ZnCd₂BeSe₄ [No. 6], (100) biaxial strain, ε = -0.75%; PET-MAD-S 1.6 (machine-learned potential); cell volume per atom 23.9 Å^3/atom
Zn3MoN4 [Pmc21]; WC; energy per atom referenced to the Pmn21 atomic arrangement 140.6 meV atom⁻¹
V₂MnAs₂O₁₀ [No. 43]; PBE+U; formation energy per atom -2.03 eV atom⁻¹
GeCO₄ [No. 125]; DFT (LDA); theoretical band-gap energy 0.00 eV
L10 GaTi [No. 123], (001) biaxial strain, ε = +2.4%; DFT-PBEsol; density of electronic states g(E) within roughly 0.2 eV on either side of the Fermi level 0.753 states/eV per atom; mean Fermi speed 4.095 10⁵ m/s; energy difference ΔE with respect to the unstrained lattice 9.607 meV atom⁻¹
TiZrHfN₃ [No. 44], ε_[100] = -1.6%, uniaxial; r2SCAN+rVV10; density of electronic states g(E) within roughly 0.2 eV on either side of the Fermi level 0.385 states/eV per atom
SnPb₂I₆ [No. 156], (0001)-plane biaxial strain: +4.5%, cell clamped out of plane; rev-vdW-DF2; mean nearest-neighbour distance 3.277 Å; minimum distance from Sn to its nearest neighbors 3.255 Å; maximum first-shell Sn–neighbour separation r_max 3.255 Å
Ga₂InPAs₂ [No. 156], ε_[112̄0] = +3%, uniaxial; GFN1-xTB (tight binding); lowest zone-centre optic mode frequency (negative when imaginary) 31.36 cm⁻¹
Bi₃SbSTe₅ [No. 1], strained +2.25% in shear between [010] and [100]; HSE06@PBE; theoretical band-gap energy 0.59 eV
MgCd2Te3 [P3m1]; HSE06@PBE; theoretical band-gap energy 1.67 eV
Sn₂HfS₃Se₃, two-dimensional (2D) nanosheet; DFT-r2SCAN (remark: doubtful); ionization potential 6.52 eV
CrLaO₃ [No. 194]; DFT (LDA) (remark: doubtful: it includes the strain energy of another functional's geometry); formation energy per atom -2.71 eV atom⁻¹ [observed: CrLaO3 (Pnma): formation enthalpy = -1536 kJ/mol (298.15 K, from solid-state cell emf measured at 875-1175 K)]